Calculated properties

* cubic TiSe2 in Pa-3: r2SCAN+D3(BJ) cell volume per atom 20.6 Å^3/atom; vs expt.: TiSe2 (P-3m1): volume = 21.60 Å³/atom (diffraction)
* cubic Rb3N in Pm-3m: GGA-PBEsol cell volume per atom 49.2 Å^3/atom
* trigonal SrMg2Sb2O8 in P-3: MACE-MPA-0 (machine-learned potential) cell volume per atom 17.9 Å^3/atom
* cubic K2ZrTaN6 in Fm-3m: GGA-PBEsol cell volume per atom 14.8 Å^3/atom
* hexagonal Ca9Te2SeC9 in P-62m: GGA-PBEsol cell volume per atom 19.5 Å^3/atom
* monoclinic CsBi4Te6 in C2/m, +1% biaxial strain in the (100) plane: r²SCAN cell volume per atom 38.8 Å^3/atom; vs expt.: unstrained CsBi4Te6 (C2/m): volume = 36.49 Å³/atom (293 K, diffraction)
* tetragonal HfScIr2 in P4_2/mmc, +2.4% uniaxial strain along [100]: CHGNet 0.3.0 (machine-learned potential) cell volume per atom 17.4 Å^3/atom
* cubic ThBi in Pm-3m: SOGGA11 cell volume per atom 28.7 Å^3/atom